{"formula": "Sc2GeF8", "sg": "C2/m", "xc": "r²SCAN+rVV10", "bulk elastic modulus [GPa]": 44}
{"formula": "Ba₁₃Ni₂In₄", "sg": "Immm, no. 71", "xc": "r²SCAN", "density [g/cm3]": 4.08, "formation energy with respect to competing phases [meV atom⁻¹]": 122, "crystal binding energy relative to isolated atoms [eV atom⁻¹]": 2.56, "total density of states (TDOS) at EF [per eV per atom]": 0.64}
{"formula": "YRu₂Ge₂", "sg": "I4/mmm, no. 139", "xc": "GGA-PBE", "average volume per atom [Å³ per atom]": 18.0, "experiment": "volume 17.56 Å³/atom (diffraction)"}
{"formula": "Na₃BiMgO₅", "sg": "P1̄, no. 2", "xc": "a learned potential, which relaxed it where DFT didn't", "V (MLIP-relaxed) [Å³ per atom]": 11.79, "formation energy from geometry optimization with a machine learning interatomic potential alone [eV atom⁻¹]": -1.852, "energy relative to competing phases after MLIP-only relaxation [meV atom⁻¹]": 9}
{"formula": "CoVCl6", "sg": "C2", "xc": "r²SCAN+U", "average volume per atom [Å³ per atom]": 24.3}
{"formula": "BaSn", "sg": "Cmcm, no. 63", "xc": "GGA-PBE", "average volume per atom [Å³ per atom]": 40.2, "experiment": "volume 38.53 Å³/atom (diffraction)"}
{"formula": "LaCrO3", "sg": "R-3c", "xc": "G0W0@HSE06", "minimum spin-conserving direct band gap (HSE06+G0W0) [eV]": 4.97, "CBM exchange splitting (G0W0, HSE06 starting point) [eV]": 0.00, "bandgap from single-shot GW on top of HSE06 [eV]": 4.92, "exchange splitting of the valence band maximum from G0W0 on top of HSE06 [eV]": 0.00, "experiment": "LaCrO3 (Pnma): band gap 3.21 eV (powder)"}
{"formula": "ordered Rb₀.₅K₀.₅LiO", "sg": "P4/nmm, no. 129", "xc": "r²SCAN", "average volume per atom [Å³ per atom]": 14.3}
{"formula": "Ta₅As₄", "sg": "I4/m, no. 87", "xc": "r²SCAN", "bulk elastic modulus [GPa]": 138}
{"formula": "CaVHO2", "sg": "P4/mmm", "xc": "r²SCAN linear response", "spin-wave bandwidth (linear response) [meV]": 261, "Weiss constant θ from linear-response Jij [K]": -765, "linear-response magnon speed [km/s]": 101.7, "mean-field Néel temperature T_N from linear-response theory [K]": 818}
{"formula": "Zn2Ni3MnO8", "sg": "R-3m", "xc": "r²SCAN", "magnetic moment per atom [Bohr magnetons per atom]": 0.50}
{"formula": "Li₂MnTeSe", "sg": "I2₁2₁2₁, no. 24", "xc": "HSE", "magnetic moment per atom [Bohr magnetons per atom]": 0.00}